PBE run on niobium arsenide in I4_1md, ε_biax = +2.4% in the (001) plane (remark: without LO-TO splitting) finished: highest Γ-point phonon frequency = 244 cm⁻¹ [observed: unstrained NbAs (non-centrosymmetric body-centred tetragonal (NbAs type), I41md): highest zone-centre phonon 268.2 cm⁻¹ (single crystal, 300 K, polarized micro-Raman)]
MACE-MPA-0 (machine-learned potential) run on TaSiC2 in P3m1 (remark: without LO-TO splitting) finished: highest Γ-point phonon frequency = 781 cm⁻¹
PBEsol run on Sr2GeMnO6 in P-3m1 (remark: not the ground state; without LO-TO splitting) finished: highest Γ-point phonon frequency = 668 cm⁻¹
MACE-MPA-0 (machine-learned potential) run on Al2NiRu in P4/mmm, sheared by +3% between the [100] and [001] axes (remark: without LO-TO splitting) finished: highest Γ-point phonon frequency = 377 cm⁻¹
PBEsol run on CuBiSeO in P4/nmm, ε_biax = -3% in the (110) plane (remark: without LO-TO splitting) finished: highest Γ-point phonon frequency = 460 cm⁻¹
PET-OMat-S (machine-learned potential) run on RbAgBr2 in P-3m1 (remark: without LO-TO splitting) finished: highest Γ-point phonon frequency = 109 cm⁻¹
PBE run on rutile tin dioxide, -1.5% uniaxial deformation along [001] (remark: without LO-TO splitting) finished: highest Γ-point phonon frequency = 710 cm⁻¹ [observed: unstrained SnO2 (rutile, P42/mnm): highest zone-centre phonon 776 cm⁻¹ (B2g Raman)]
LDA run on HfSSe in P3m1, +1% biaxial strain in the (0001) plane (remark: without LO-TO splitting) finished: highest Γ-point phonon frequency = 299 cm⁻¹